DFT results

At the r²SCAN level, Nb5 P3 (Pnma) shows a calculated band gap of 0.00 eV.

According to r²SCAN, Al1 Y2 (Cmcm) has a unscreened plasma energy of free electrons of 3.32 eV, a least unscreened plasma energy over polarisations of 2.51 eV, a lowest plasmon of 12.65 eV, a sunlight absorbed by an opaque piece of 44 %, a daylight through a 10 nm film of 19 % and a width of hyperbolic range of 0.00 eV.

At the r2SCAN+rVV10 level, Co1 Cs1 Se3 Ti1 (P21/m) shows a field gradient Vzz (Cs) of -10.4 ×10²¹ V/m², a field gradient's asymmetry (Cs) of 0.47, a quadrupole coupling size (Cs) of 0.861 MHz, a highest NQR line (Cs) of 0.180 MHz, a field gradient Vzz (Co) of 2.69 ×10²¹ V/m² and a field gradient's asymmetry (Co) of 0.40.

At the r2SCAN+U level, Cu1 O6 Sr1 Te2 (C2/c) shows a volume of 16.6 Å³ per atom. Experiment gives Cu1 O6 Sr1 Te2 (P4132) a volume of 16.17 Å³/atom (diffraction).

According to r²SCAN, Sr2Cu4SnAs3 (P-4m2) has a volume of 19.4 Å³ per atom.

At the r²SCAN level, Al3 Pt1 Si2 Zr3 (P-62m) shows an absorption of a small sphere in water (400 to 700 nm) of 12 μm²/μm³ and an absorption of a small sphere in water (700 to 1350 nm) of 4.6 μm²/μm³.

According to r²SCAN, Ba1 Ga2 Sr4 (Cmmm) has a nearest neighbours (Ga–Ga) of 2.42 Å, a nearest neighbours (Sr–Ga) of 3.34 Å and a nearest neighbours (Ba–Ga) of 4.06 Å.

According to r2SCAN shifted to the HSE06 gap with spin–orbit coupling, Ba2 I2 Po1 (P-3m1) has a refractive index at 589 nm (across c) of 2.30 and a refractive index at 589 nm (along c) of 2.22.

At the r2SCAN+rVV10 level, Se1 Sn6 Te5 (C2/m) shows an elastic constant (C44) of 50.1 GPa, an elastic constant (C55) of 50.1 GPa, an elastic constant (C66) of 33.7 GPa, an elastic constant (C15) of -23.1 GPa, an elastic constant (C25) of 23.2 GPa and an elastic constant (C35) of -0.2 GPa.

According to r²SCAN, Cu1 Ga1 Ir1 Mg3 Y3 (P-6) has a nearest neighbours (Mg–Cu) of 2.69 Å, a nearest neighbours (Y–Ir) of 2.90 Å and a nearest neighbours (Mg–Ga) of 2.91 Å.

According to r²SCAN, Au2 Ge1 La2 Sn1 (P3m1) has a states at the Fermi level per eV per atom of its element (La 5d) of 0.30, a states at the Fermi level per eV per atom of its element (La 4f) of 0.026, a states at the Fermi level per eV per atom of its element (Au 5d) of 0.019, a states at the Fermi level per eV per atom of its element (Sn 5s) of 0.003, a states at the Fermi level per eV per atom of its element (Sn 5p) of 0.056 and a states at the Fermi level per eV per atom of its element (Ge 4s) of 0.007.

At the r²SCAN level, As1 B2 La3 Rh9 (P-3m1) (remark: metallic, and in good metals electrons carry most of the heat) shows a bulk over shear modulus of 6.90, a longitudinal sound speed of 4.50 km/s, a transverse sound speed of 1.57 km/s, a mean sound speed of 1.78 km/s, a Debye temperature of 208 K and a minimum lattice thermal conductivity of 0.65 W/(m K).

According to r2SCAN+rVV10, S1 Si2 Te3 (Cm) has a band centre from the valence band top (filled shells, S 3p) of -3.41 eV.

At the HSE06 level, C6 Fe1 N6 Pb2 (P-3) shows a calculated band gap of 4.75 eV.

According to r²SCAN, Al5 Ir4 Rh1 (P4/mmm) has an elastic constant (C11) of 406 GPa, an elastic constant (C12) of 162 GPa, an elastic constant (C13) of 169 GPa, an elastic constant (C33) of 395 GPa, an elastic constant (C44) of 139 GPa and an elastic constant (C66) of 139 GPa.

According to r²SCAN, Mg4Ag2Zn (R-3m) has an electrons per atom (filled shells, Ag 4d) of 9.9, a band centre from the Fermi level (filled shells, Ag 4d) of -5.56 eV, an electrons per atom (filled shells, Zn 3d) of 10 and a band centre from the Fermi level (filled shells, Zn 3d) of -7.70 eV.

At the r²SCAN level, PtAu15 (P-6m2) shows a states at the Fermi level of 0.34 per eV per atom.

According to r2SCAN+rVV10, Ba2CuAuN (P4/mmm) has an electrons per atom (filled shells, N 2p) of 4.7 and a band centre from the Fermi level (filled shells, N 2p) of -2.96 eV.

At the r²SCAN level, Al3 La1 Pd2 (Cmcm) shows a field gradient Vzz (La) of -10.9 ×10²¹ V/m², a field gradient's asymmetry (La) of 0.61, a quadrupole coupling size (La) of 54.2 MHz, a highest NQR line (La) of 11.2 MHz, a field gradient Vzz (Pd) of -5.37 ×10²¹ V/m² and a field gradient's asymmetry (Pd) of 0.01.

According to r2SCAN+U, Fr2MoOF5 (I4mm) has a Curie Weiss temperature of -0.15 K.

According to r²SCAN, Ca2 Ge1 (Pnma) has an electrons per atom (filled shells, Ge 4s) of 1.7, a band centre from the valence band top (filled shells, Ge 4s) of -7.53 eV, an electrons per atom (filled shells, Ge 4p) of 4.5 and a band centre from the valence band top (filled shells, Ge 4p) of -1.22 eV.

According to r²SCAN, ScNiZn3 (Pm-3m) has a shear modulus of 55.8 GPa, a Young's modulus of 143 GPa, a Poisson ratio of 0.28, a density of 6.71 g/cm³, a hydrostatic bulk modulus of 109 GPa and a universal anisotropy index of 0.91.

At the r²SCAN level, Al1 Ge3 Sr2 (Pnma) shows a resistivity times mean free path along worst axis of 255 ×10⁻¹⁶ Ω m².

According to r²SCAN, Ag1 Ga2 Sc5 (I4/mcm) (remark: metallic, and in good metals electrons carry most of the heat) has a bulk over shear modulus of 2.18, a longitudinal sound speed of 5.13 km/s, a transverse sound speed of 2.74 km/s, a mean sound speed of 3.06 km/s, a Debye temperature of 329 K and a minimum lattice thermal conductivity of 0.77 W/(m K).